Computed values

[LDA] Mn₂Cl₂BrI in Cm, FM configuration: theoretical band gap = 0.35 eV
[LDA] RbK7O4 in Imm2: mean electron mass = 0.32 electron masses
[TPSS] TiNi₆Sb in P4/mmm: theoretical band gap = 0.00 eV
[HSE06+D3] Ga₆Al₂Se₅S₃ in P3m1, at 2 GPa: volume = 22.3 Å³ per atom
[r2SCAN] CuC₂N₃ (copper(I) dicyanamide) in Pnma (remark: doubtful): mean electron mass = 0.62 electron masses
[OFR2] bcc tantalum metal: theoretical band gap = 0.00 eV [experimental value: band gap 0 eV (a metal, no gap)]
[MACE-MPA-0 (machine-learned potential)] Ba₄Ga₃Pb in Pmm2: shear modulus (Hill average) = 8.04 GPa, Young's modulus (Hill average) = 21.46 GPa, Poisson's ratio (Hill average) = 0.334, longitudinal speed of sound in a polycrystal = 2.458 km/s, transverse speed of sound in a polycrystal = 1.228 km/s, elastic Debye temperature = 122.5 K
[rev-vdW-DF2] VPtSe2Te2 in P-6m2: density = 7.920 g/cm³, mean distance to the nearest neighbour = 2.630 Å, lattice constant a = 3.604 Å, lattice constant c = 12.29 Å, mean distance from the Pt site to its 6 nearest neighbours = 2.565 Å
[PET-OMat-S (machine-learned potential)] AlNb₂Mo in Fm3̄m: energy relative to the Immm structure = 52.31 meV/atom
[PBEsol] AgCu₈ in I4/mmm: volume = 12.0 Å³ per atom
[r2SCAN] Nb4Mo3Co2 in P-3m1: density of states within about 0.2 eV of the Fermi level = 0.781 states/eV per atom, spin polarisation near the Fermi level = 37.66 %, largest spin moment on one atom = 1.652 μB
[BEEF-vdW] Ir3Co4 in Immm, at 9 GPa (remark: doubtful): volume = 12.1 Å³ per atom
[r2SCAN] MoCoIrGe in F4̄3m: energy of formation = 0.03 eV per atom
[HSE06] Ag₅Se₂Cl in C2/m, +2.4% (001) biaxial strain: longest distance from Ag to its first shell of neighbours = 3.583 Å, strain normal to the (001) plane = -3.132 %
[SevenNet-l3i5+D3(BJ) (machine-learned potential)] MgCu₂F₁₂ in P4̄m2: energy of formation = -1.27 eV per atom
[PBEsol] Nb₃W₄Mo in P4/mmm, -3% [110] uniaxial strain: volume = 16.1 Å³ per atom
[r2SCAN] MoP₂ (molybdenum diphosphide) in P6/mmm: volume = 13.8 Å³ per atom
[r2SCAN+SOC] Mo₅Ag₃ in Cmm2 (remark: doubtful: it includes the strain energy of another functional's geometry): energy of formation = 0.29 eV per atom
[evGW@r2SCAN] Zn2LaBiO6 in R-3 (remark: doubtful: differences from other cells or methods may come from unequal k-meshes, smearings or other settings): theoretical band gap = 4.46 eV
[r2SCAN+SOC] CuNi in Pmma, constrained to the CuPt lattice: net moment = 0.28 μB per atom
[optB88-vdW] Ru₄CoAu₄ in I4/mmm, -2.4% (100) biaxial strain: density of states within about 0.2 eV of the Fermi level = 1.200 states/eV per atom, spin polarisation near the Fermi level = -23.91 %, largest spin moment on one atom = 1.770 μB
[MACE-MPA-0 (machine-learned potential)] Sc₂GaSb in Cmcm: shear modulus (Hill average) = 37.72 GPa, Young's modulus (Hill average) = 93.89 GPa, Poisson's ratio (Hill average) = 0.245, longitudinal speed of sound in a polycrystal = 4.695 km/s, transverse speed of sound in a polycrystal = 2.729 km/s, elastic Debye temperature = 316.7 K
[r2SCANh] PbGe₄S₃Te₂ in I4mm: theoretical smallest direct gap = 0.456 eV
[HSE06] Ca4SbBr5 in C2/m, +3% uniaxial strain along [010]: volume = 34.7 Å³ per atom
[r2SCAN] Y₂CoCuO₆ in R3̄: density = 6.228 g/cm³, mean distance to the nearest neighbour = 1.966 Å, lattice constant a = 5.415 Å, lattice constant c = 12.48 Å, mean distance from the Y site to its 9 nearest neighbours = 2.507 Å
[r2SCAN] V₆Ni₃Pt in Amm2, at 4 GPa: longest distance from Pt to its first shell of neighbours = 2.658 Å, change in volume = -1.706 %
[LAK] WRh2Al3 in P4/mmm: density of states within about 0.2 eV of the Fermi level = 0.485 states/eV per atom
[vdW-DF] NbRuFeIn in F4̄3m, +1.5% (001) biaxial strain: density of states within about 0.2 eV of the Fermi level = 0.302 states/eV per atom, mean Fermi velocity = 1.738 10⁵ m/s, energy relative to the unstrained cell = 6.491 meV/atom, mean in-plane stress, positive in tension = 4.151 GPa
[EAM (force field)] Mo₂Co₃ in R3̄m: elastic constant C44 = 43.30 GPa, Poisson's ratio (Hill average) = 0.354, longitudinal speed of sound in a polycrystal = 4.986 km/s, transverse speed of sound in a polycrystal = 2.372 km/s, elastic Debye temperature = 335.3 K
[SevenNet-0 (machine-learned potential)] ordered Zr₀.₈Ti₀.₂O in C2/m: volume = 13.3 Å³ per atom
[SevenNet-0 (machine-learned potential)] HfPdNiAl in P6̄m2: energy of formation = -0.72 eV per atom
[r2SCAN] Hf₂Zr₂RuRh₃ in Cm: energy of formation = -0.85 eV per atom